First-principles data

When MgMoN2 (space group P63/mmc) is calculated with HSE06, the mean atomic volume is 10 Å^3/atom. Measurements on it find a volume of 9.68 Å³/atom (298 K, diffraction).
We ran r²SCAN+rVV10 on GaRhTa (space group P-62m, hexagonal) and found that its mean atomic volume is 15 Å^3/atom.
When Na6Cu9(PO4)8 (space group P-1) is calculated with r²SCAN+U, the mean atomic volume is 11 Å^3/atom. When Na6Cu9(PO4)8 (P-1) is measured, the volume is 11.40 Å³/atom (diffraction).
When bixbyite In2O3 (space group Ia-3, cubic) is calculated with r2SCAN, the mean atomic volume is 13 Å^3/atom. When it is measured, the volume is 12.94 Å³/atom (diffraction).
When CSnTiV (space group P6_3mc, hexagonal) is calculated with PBEsol, the mean atomic volume is 14 Å^3/atom.
We ran HSEsol on AsClF2 (space group Ama2, orthorhombic) and found that its mean atomic volume is 25 Å^3/atom.
When GaO4Ta (space group Pnc2, orthorhombic) is calculated with r2SCAN, the mean atomic volume is 11 Å^3/atom.
We ran HSE06 on orthorhombic NaO3Ta (space group Pnma, orthorhombic) and found that its mean atomic volume is 12 Å^3/atom. In experiments on NaO3Ta (Pnma), the volume is 12.54 Å³/atom (diffraction).
We ran r2SCAN on Pt7Ga (space group Fm-3m) and found that its mean atomic volume is 15 Å^3/atom.
We ran r2SCAN on Fe5Ni3 (space group P4/mmm, tetragonal) and found that its mean atomic volume is 11 Å^3/atom.
We ran HSE06 on Sr6Y2Al4O15 (space group C2) and found that its mean atomic volume is 14 Å^3/atom.
We ran r2SCAN on HfN4Y3 (space group Cmmm, orthorhombic) and found that its mean atomic volume is 14 Å^3/atom.
When CaO3Se (space group P2_1/c, monoclinic) is calculated with r2SCAN, the mean atomic volume is 14 Å^3/atom.
We ran r2SCAN on AgCu7 (space group P4/mmm, tetragonal) and found that its mean atomic volume is 12 Å^3/atom.
When Rb2HgAsBr6 (space group Fm-3m) is calculated with r²SCAN+rVV10, the mean atomic volume is 33 Å^3/atom.
When As2Ba2O7 (space group P-1, triclinic) is calculated with r2SCAN, the mean atomic volume is 17 Å^3/atom.
When BaCu2O4 (space group I4_1/a, tetragonal) is calculated with r²SCAN+U, the mean atomic volume is 13 Å^3/atom.
When ordered Mg0.6Hg0.4Se (space group C2, monoclinic) is calculated with r²SCANh, the mean atomic volume is 27 Å^3/atom.
We ran HSE06+D3 on CdGa2S4 (space group I-4, tetragonal) and found that its mean atomic volume is 22 Å^3/atom. Experiment gives CdGa2S4 (I-4) a volume of 22.37 Å³/atom (diffraction).
We ran HSE06 on Br3InSn (space group R3c, rhombohedral) and found that its mean atomic volume is 41 Å^3/atom.
We ran r2SCAN on Cu2InTh (space group Fm-3m, cubic) and found that its mean atomic volume is 20 Å^3/atom.
We ran r²SCAN+rVV10 on CsNaS (space group P4/nmm, tetragonal) and found that its mean atomic volume is 30 Å^3/atom. When it is measured, the volume is 30.43 Å³/atom (diffraction).
We ran r²SCAN+U on huntite-type B4ErFe3O12 (space group R32, rhombohedral) and found that its mean atomic volume is 10 Å^3/atom. In the lab, it shows a volume of 10.03 Å³/atom (296 K, diffraction).
When diamond-cubic Ge (space group Fd-3m) is calculated with HSE06, the mean atomic volume is 23 Å^3/atom. Measurements on it find a volume of 22.63 Å³/atom (diffraction).
When O7V4 (space group P-1, triclinic) is calculated with r2SCAN, the mean atomic volume is 10 Å^3/atom. When it is measured, the volume is 10.04 Å³/atom (diffraction).
When LaAg2In (space group Fm-3m) is calculated with r2SCAN, the mean atomic volume is 23 Å^3/atom. Experiment gives it a volume of 22.90 Å³/atom (diffraction).
We ran r²SCAN+rVV10 on Bi4Hf (space group P4/mcc, tetragonal) and found that its mean atomic volume is 30 Å^3/atom.
When Ruddlesden-Popper Ba2O4Zr (space group I4/mmm, tetragonal) is calculated with r²SCANh, the mean atomic volume is 17 Å^3/atom. Experiment gives it a volume of 17.16 Å³/atom (diffraction).
When crednerite CuMnO2 is calculated with r2SCAN, the mean atomic volume is 11 Å^3/atom. When it is measured, the volume is 11.38 Å³/atom (diffraction).
When Al2CrTi3 (space group P-3m1, trigonal) is calculated with r2SCAN, the mean atomic volume is 15 Å^3/atom.
We ran HSEsol on ordered AlSb0.5P0.5 (space group I-42d, tetragonal) and found that its mean atomic volume is 24 Å^3/atom.
We ran r2SCAN on BiLuO3 (space group R3c, rhombohedral) and found that its mean atomic volume is 15 Å^3/atom.